First-principles data

| compound | symmetry | case | experiment | theory | remark | result |
|---|---|---|---|---|---|---|
| Ca3SeTe2 | P-3m1 | - | - | r²SCAN | - | E_form -2.04 eV per atom |
| Fr₂TlInI₆ | Fm3̄m | - | - | r²SCAN | - | E_form -1.26 eV per atom |
| Sc₂S | P3̄m1 | - | - | r²SCAN | - | ab-plane ρ × λ 16.37 10⁻¹⁶ Ω m²; c-axis resistivity–mean free path product 15.12 10⁻¹⁶ Ω m² |
| BaTiAs₂ | P6₃/mmc | ε_biax = +1.2% in the (0001) plane | - | SevenNet-0 (machine-learned potential) | - | lowest Γ-point phonon frequency excluding acoustic modes (imaginary reported as negative) 50.89 cm-1 |
| Ga₄NP₂Sb | P3m1 | - | - | HISS | - | calculated band gap 0.00 eV |
| AgCuGa₂O₄ | P6̄m2 | - | - | PBEsol+U | - | mean atomic volume 11.5 Å3/atom |
| HRhS₂ | Pmn2₁ | ε_biax = -2% in the (010) plane | - | PET-OMAD-S+D3(BJ) (machine-learned potential) | - | mean atomic volume 14.3 Å3/atom |
| TiCr2 | Fd-3m | +3.38% shear strain between [001] and [110] | - | HSE12 | - | lowest Γ-point phonon frequency excluding acoustic modes (imaginary reported as negative) 245.1 cm-1 |
| LiSr₂AgAs₂ | P6̄m2 | constrained to the LiSr₂AgP₂ lattice | - | r²SCAN | - | calculated band gap 0.76 eV |
| In₅Ga₂P₅As₂ | R3m | ε_biax = -0.75% in the (0001) plane | - | r2SCAN+D3(BJ)-ATM | - | mean atomic volume 24.4 Å3/atom |
| Ta₄Co₃ | P6/mmm | - | - | r²SCAN | - | 300 K lattice-scattering resistivity in the basal plane 49.84 micro-ohm cm; 300 K lattice-scattering resistivity along c 22.98 micro-ohm cm; e-ph coupling constant 0.538; average distance an electron travels between collisions at 300 K 3.470 nm |
| RbScSe₂ | R3̄m | - | - | DD-PBE0 | - | calculated band gap 2.38 eV |
| Sr2TiZrO6 | C2/m | - | - | HSE06 | - | ⟨d⟩ from the Zr site to its 6 NNs 2.079 Å |
| Pb₃STeSe | Cmcm | - | - | DD-r2SCANH+SOC | doubtful: the gap is so narrow that the bands may be crossed or inverted | calculated band gap 0.10 eV |
| Ti₂RhAl₃ | P3m1 | - | - | vdW-DF-C09 | - | mean atomic volume 15.9 Å3/atom |
| AgAlTe₂ | P3m1 | - | AgAlTe2 (I-42d): volume = 29.31 Å³/atom (diffraction) | vdW-DF3-opt1 | - | mean atomic volume 26.6 Å3/atom |
| KSc2BiO6 | R3 | at 8 GPa | - | HSE06 | - | calculated lowest direct band-gap energy E_dir 2.997 eV |
| SrAlF₆ | Fm3̄m | - | - | PET-MAD-S 1.6 (machine-learned potential) | - | mean atomic volume 18.5 Å3/atom |
| CdHg2Zn2S5 | I-4m2 | on the lattice of CdHg2Zn2Se5 | - | HSE06 | - | calculated lowest direct band-gap energy E_dir 1.217 eV |
| SnSi7 | P3m1 | -2.4% uniaxial strain along [1-100], other dimensions held | - | vdW-DF3-opt1 | - | average DOS within approximately ±0.2 eV of the Fermi level 0.097 states/eV per atom |
| Mo | - | +1% uniaxial deformation along [110] | unstrained Mo (Im-3m): volume = 15.59 Å³/atom (diffraction) | spline MEAM (force field) | - | mean atomic volume 16.0 Å3/atom |
| Cd₂Mn₅Te₇ | R3m | - | - | PBEsol | not the ground state | mean atomic volume 31.5 Å3/atom |
| In₂BP₃ | I4̄m2 | -3% uniaxial deformation along [001] | - | SOGGA | - | mean atomic volume 19.7 Å3/atom |
| InAl₅P₄As₂ | P3m1 | - | - | PET-MAD-S 1.6 (machine-learned potential) | - | lowest Γ-point phonon frequency excluding acoustic modes (imaginary reported as negative) 40.32 cm-1 |